According to PBE, L12 Pt3In in Pm-3m has a V/N of 16.6 Å3/atom. When Pt3In (Pm-3m) is measured, the volume is 15.86 Å³/atom (diffraction). At the HSE06 level, RbGaH2 in Cmcm shows a calculated E<sub>g</sub> of 1.56 eV. According to HSE06, LuCl<sub>3</sub> in P-31m, no. 162 has a calculated E<sub>g</sub> of 6.54 eV. At the PBEsol level, ScLuBaO<sub>4</sub> in C2/m, no. 12 shows a mass per unit volume of 7.12 g/cm³.